DFT results

When beta-gallium(III) selenide (Cc) is calculated with PBEsol (remark: without LO-TO splitting), the maximum zone-center phonon frequency (no LO-TO splitting) is 282 cm⁻¹.

When Al3InP3N (P3m1) is calculated with MACE-MPA-0 (machine-learned potential) (remark: without LO-TO splitting), the maximum zone-center phonon frequency (no LO-TO splitting) is 668 cm⁻¹.

We ran LDA on Ti2GaN (R-3m) (remark: without LO-TO splitting) and found that its maximum zone-center phonon frequency (no LO-TO splitting) is 631 cm⁻¹.

We ran PBEsol on Ti3TaSi2Ge2 (Pm) (remark: without LO-TO splitting) and found that its maximum zone-center phonon frequency (no LO-TO splitting) is 397 cm⁻¹.

When Zr2BiKO6 (P4mm) (at the lattice parameters of KBiTi2O6) is calculated with PBEsol (remark: without LO-TO splitting), the maximum zone-center phonon frequency (no LO-TO splitting) is 945 cm⁻¹.

When SnHfO4 (Pmmm) is calculated with PBEsol (remark: without LO-TO splitting), the maximum zone-center phonon frequency (no LO-TO splitting) is 785 cm⁻¹.

When InGaB2N4 (I-42m) is calculated with r2SCAN+D3(BJ) (remark: without LO-TO splitting), the maximum zone-center phonon frequency (no LO-TO splitting) is 913 cm⁻¹.

When CdSbO2Cl (P21/m) is calculated with SevenNet-0+D3(BJ) (machine-learned potential) (remark: without LO-TO splitting), the maximum zone-center phonon frequency (no LO-TO splitting) is 570 cm⁻¹.

When GaRu3 (Fm-3m) (at the lattice parameters of Fe3Ga) is calculated with HSE12s (remark: without LO-TO splitting), the maximum zone-center phonon frequency (no LO-TO splitting) is 242 cm⁻¹.

When CuIrZr (Cmcm) is calculated with PBEsol (remark: without LO-TO splitting), the maximum zone-center phonon frequency (no LO-TO splitting) is 237 cm⁻¹.

When TiGa2MgO6 (R3) is calculated with HSE06 (remark: without LO-TO splitting), the maximum zone-center phonon frequency (no LO-TO splitting) is 715 cm⁻¹.

When Pb3SiO6 (R-3) is calculated with AM05 (remark: without LO-TO splitting), the maximum zone-center phonon frequency (no LO-TO splitting) is 643 cm⁻¹.

We ran HSE06 on AlRu3 (Fm-3m) (remark: without LO-TO splitting) and found that its maximum zone-center phonon frequency (no LO-TO splitting) is 310 cm⁻¹.

We ran PBEsol on Ga4HgP4Te (R3m) ((0001) plane strained biaxially by -2.4%) (remark: without LO-TO splitting) and found that its maximum zone-center phonon frequency (no LO-TO splitting) is 370 cm⁻¹.

When InBiSb2Te6 (Imm2) is calculated with PET-OMAD-S (machine-learned potential) (remark: without LO-TO splitting), the maximum zone-center phonon frequency (no LO-TO splitting) is 141 cm⁻¹.

When Al2Hg2MgBa (P-3m1) is calculated with HSE06 (remark: without LO-TO splitting), the maximum zone-center phonon frequency (no LO-TO splitting) is 243 cm⁻¹.

When In2Ni2Sr (I4/mmm) is calculated with HSE06 (remark: without LO-TO splitting), the maximum zone-center phonon frequency (no LO-TO splitting) is 181 cm⁻¹.

We ran r2SCAN on ZrLu2Mg2 (I4/mmm) (remark: without LO-TO splitting) and found that its maximum zone-center phonon frequency (no LO-TO splitting) is 241 cm⁻¹.

We ran HISS on Hf2VMo2 (R-3m) (remark: without LO-TO splitting) and found that its maximum zone-center phonon frequency (no LO-TO splitting) is 254 cm⁻¹.

We ran r2SCAN on Ir5Pt (Cmmm) (remark: without LO-TO splitting) and found that its maximum zone-center phonon frequency (no LO-TO splitting) is 196 cm⁻¹.

When WNbSi (Fmmm) is calculated with PBEsol (remark: without LO-TO splitting), the maximum zone-center phonon frequency (no LO-TO splitting) is 465 cm⁻¹.

We ran BLYP on zinc-blende cadmium selenide ((110) plane strained biaxially by -3%) (remark: without LO-TO splitting) and found that its maximum zone-center phonon frequency (no LO-TO splitting) is 157 cm⁻¹. Experimentally, unstrained CdSe (zincblende, F-43m) has a zone-centre TO phonon of 169 cm⁻¹ (300 K).

We ran PET-OMat-S (machine-learned potential) on Hf4N (Pm-3m) (uniaxial [001] strain of -2.25%) (remark: without LO-TO splitting) and found that its maximum zone-center phonon frequency (no LO-TO splitting) is 532 cm⁻¹.

When ZnBeMgSe3 (P3m1) (sheared by +2.4% between the [1-100] and [0001] axes) is calculated with r2SCAN (remark: without LO-TO splitting), the maximum zone-center phonon frequency (no LO-TO splitting) is 517 cm⁻¹.

When ordered GaI0.5Br0.5 (C2/m) is calculated with rVV10 (remark: without LO-TO splitting), the maximum zone-center phonon frequency (no LO-TO splitting) is 302 cm⁻¹.

When Ru2Al3 (I4/mmm) is calculated with PET-MAD-S 1.6 (machine-learned potential) (remark: without LO-TO splitting), the maximum zone-center phonon frequency (no LO-TO splitting) is 410 cm⁻¹.

We ran r2SCAN on GaAl5N6 (P3m1) (-3% uniaxial strain along [0001]) (remark: without LO-TO splitting) and found that its maximum zone-center phonon frequency (no LO-TO splitting) is 910 cm⁻¹.

When B2 nickel monoaluminide (uniaxial [110] strain of +2%) is calculated with r2SCAN (remark: without LO-TO splitting), the maximum zone-center phonon frequency (no LO-TO splitting) is 316 cm⁻¹.

When ordered Hg0.25Zn0.75Se0.75Te0.25 (P3m1) is calculated with HSE06 (remark: without LO-TO splitting), the maximum zone-center phonon frequency (no LO-TO splitting) is 223 cm⁻¹.

When Al2NP (Pmn21) is calculated with PBEsol (remark: without LO-TO splitting), the maximum zone-center phonon frequency (no LO-TO splitting) is 621 cm⁻¹.

When Ru2SrO6 (P-31m) ((0001) plane strained biaxially by -3%) is calculated with PBEsol (remark: without LO-TO splitting), the maximum zone-center phonon frequency (no LO-TO splitting) is 638 cm⁻¹. Experiment gives unstrained Ru2SrO6 (layered hexagonal, Ru honeycomb, P-31m) a highest zone-centre phonon of 632.5 cm⁻¹ (powder, 300 K, polarized Raman).

When SnCdPb4S6 (P-3m1) is calculated with PET-MAD-S 1.6 (machine-learned potential) (remark: without LO-TO splitting), the maximum zone-center phonon frequency (no LO-TO splitting) is 255 cm⁻¹.